hexagonal potassium nitrate (KNO$_{3}$) (space group P6$_{3}$22); r2SCAN; theoretical density 1.94 g/cm3; formation energy ΔE$_{cp}$ relative to the most competing phases 28 meV per atom; crystal binding energy relative to isolated atoms 3.86 eV atom⁻¹; vs observed: KNO3 (Pnma): cohesive energy = 1804.1 kJ/mol (enthalpy of atomisation at 298 K); KNO3 (orthorhombic, Pnma): density = 2.109 g/cm³ (289 K)
tetragonal K$_{2}$Cu$_{2}$TiS$_{4}$ (space group P4$_{2}$/mcm); r2SCAN; proportion of the phonon thermal conductivity due to interband tunnelling at 300 K in r2SCAN 8 %; ratio of maximum to minimum directional lattice thermal conductivity at 300 K from the Boltzmann transport equation with the r2SCAN functional 2.05; lowest directional κ$_{L}$ at 300 K (r2SCAN, phonon BTE) 1.09 W m-1 K-1; mean phonon Γ/ω (r2SCAN, 300 K) 2.9 %; LTC in the direction of easiest heat flow at 300 K from the phonon Boltzmann equation at the r2SCAN level 2.23 W m-1 K-1; thermal-conductivity-weighted median phonon mean free path at 300 K from r2SCAN BTE calculations 14.4 nm
rhombohedral Ba$_{2}$B$_{3}$S$_{6}$I (space group R32); HSE06; net spin moment 0.00 μ_B/atom
trigonal Sr$_{2}$MgH$_{6}$ (space group P$\bar{3}$m1); HSE06; computed band gap 3.72 eV
rhombohedral Zr$_{4}$HCl$_{4}$ (space group R3m); r2SCAN; flat-surface absorptance averaged over the solar spectrum 65 %; plasmonic FOM (−Re ε/Im ε) at 633 nm 0.00; reflectivity at 633 nm 31 %; difference in reflectivity between polarization directions at a wavelength of 633 nm 3 points
tetragonal K$_{12}$Ti$_{2}$SiS$_{12}$ (space group P$\bar{4}$2$_{1}$c); LDA; theoretical density 2.22 g/cm3
tetragonal Li$_{4}$SrN$_{2}$ (space group I4$_{1}$/amd); HSE06; computed band gap 1.86 eV
rhombohedral BiFeO3 (space group R3c); PBE+U; ε(0) 45.3; vs observed: static permittivity = 40 (300 K, at 9.4 GHz)
trigonal SrMg$_{5}$As$_{4}$ (space group P$\bar{3}$m1); HSE06; computed minimum direct energy gap 1.95 eV
TlBiTe2 (space group R-3m); r2SCAN+rVV10; computed minimum direct energy gap 0.55 eV
TiPd3 (space group I4/mmm); r2SCAN; lowest principal resistivity ρ$_{min}$ at 300 K (phonon scattering only) 11.96 uOhm cm; ρ$_{max}$/ρ$_{min}$ over crystal directions 1.33; ρ$_{ph}$(77 K) from Ziman's formula with r2SCAN 2.19 uOhm cm; phonon-limited temperature coefficient of resistivity α (r2SCAN, 300 K) 0.362 % per K; Drude mean free time of electrons at 300 K from the r2SCAN functional 21.4 fs; ħω_p (r²SCAN) 4.00 eV
monoclinic niobium dioxyfluoride (NbO$_{2}$F) (space group Cc); HSE06; computed band gap 3.82 eV; vs observed: NbO2F (ReO3 type, Pm-3m): optical gap = 3.1 eV (diffuse reflectance)
Hg2SeBr2 (space group I-4m2); HSE06; computed band gap 1.32 eV
Ca4OI6 (space group P63mc); r2SCAN; theoretical density 4.42 g/cm3; formation energy ΔE$_{cp}$ relative to the most competing phases 80 meV per atom; crystal binding energy relative to isolated atoms 3.73 eV atom⁻¹
orthorhombic Rb$_{2}$Cu$_{2}$ZrSe$_{4}$ (space group C222); r2SCAN+rVV10; E$_{form}$ -1.14 eV atom⁻¹
tetragonal Sc$_{2}$Ir$_{5}$P$_{2}$ (space group P4/mmm); r2SCAN; width of the energy window where the principal components of Re ε differ in sign 0.00 eV; C* value in CIELAB colour space 3; CIELAB lightness 80; colour coordinate a* 0.00; b* value 3; lowest of the three principal plasma energies 2.90 eV
KAlO2 (space group P41212); r2SCAN+rVV10; volume per atom 14.4 A^3/atom; vs observed: KAlO2 (Pbca): volume = 14.35 Å³/atom (300 K, diffraction)
rhombohedral NaCa$_{2}$N (space group R$\bar{3}$m); r2SCAN; volume per atom 27.1 A^3/atom
monoclinic TlAgHfTe$_{3}$ (space group P2$_{1}$/m); PBEsol; net spin moment 0.00 μ_B/atom
ZnBN (space group P-6m2); r2SCAN+rVV10; E$_{form}$ -0.83 eV atom⁻¹
Ga9Sb7H2Te2 (space group Amm2); r2SCAN+D4; net spin moment 0.00 μ_B/atom
trigonal SiPCl (space group P3m1); r2SCAN+D4; volume per atom 22.7 A^3/atom
orthorhombic magnesium silicon nitride (space group Pna2$_{1}$); r2SCAN+rVV10; E$_{form}$ -1.42 eV atom⁻¹
cubic LiLuTl$_{2}$ (space group Fm$\bar{3}$m); PBEsol; ω$_{log}$ 8.1 meV; electron–phonon coupling constant times mean square phonon energy 37 meV²